DFT (r2SCAN) run on Sc2AlN3 (Immm), at 5 GPa (remark: without LO-TO splitting) finished: highest Γ-point phonon frequency = 655 cm-1
hybrid DFT (HSE06) run on vacancy-ordered double perovskite Cs2HfBr6 (Fm-3m) finished: ρ = 4.450 g/cm³, average nearest-neighbor distance = 2.903 Å, lattice parameter along the a axis = 11.13 Å, average Br-site bond length (first coordination sphere) = 2.608 Å; vs measured: a = 10.91 Å (K2PtCl6 type)
DFT (PBEsol) run on Rh5Cu (P4/mmm) finished: lowest optical phonon frequency at Γ (imaginary shown as negative) = 93.97 cm-1
DFT (PBEsol) run on delafossite copper aluminum oxide (R-3m, #166), uniaxial strain ε = +1.6% along [11-20] finished: static k value = 10; vs measured: unstrained CuAlO2 (R-3m): static permittivity 5.5 (single crystal, along c, polarized infrared reflectance)
PET-OMAD-S (machine-learned potential) run on Sn4PbSe5 (I4/m) (remark: without LO-TO splitting) finished: highest Γ-point phonon frequency = 129 cm-1
optB88-vdW run on ordered Ga0.6In0.4Bi (I-4m2, #119), (100) plane strained biaxially by +0.8% finished: DOS within ~0.2 eV of EF = 0.148 states/eV per atom
hybrid DFT (HSE06) run on Zn6Se5O (Pm, #6) finished: electron band mass = 0.15 m₀
DFT (PBEsol) run on Nb2MoZn (P4/mmm, #123), uniaxial strain ε = -0.75% along [110] finished: DOS within ~0.2 eV of EF = 0.500 states/eV per atom, energy relative to the unstrained structure = 0.587 meV/atom, σ (uniaxial, tension positive) = -1.631 GPa
DFT (PBEsol) run on ordered Sn0.2Ge0.8Se0.8Te0.2 (R3m, #160), (0001) plane strained biaxially by +0.75% finished: lowest optical phonon frequency at Γ (imaginary shown as negative) = 33.91 cm-1
DFT (r2SCAN) run on MoAg2Cu (I4/mmm, #139) finished: lowest optical phonon frequency at Γ (imaginary shown as negative) = 128.5 cm-1
DFT-LDA run on KSiH3 (P21/m) finished: mean atomic volume = 14 A^3/atom; vs measured: KSiH3 (Pnma): volume 16.26 Å³/atom (diffraction)
r2SCAN+D3(BJ) run on SrMg4Sc (F-43m), +2.4% uniaxial strain along [110], other dimensions held finished: DOS within ~0.2 eV of EF = 0.743 states/eV per atom, energy relative to the unstrained structure = 3.292 meV/atom, σ (uniaxial, tension positive) = 1.612 GPa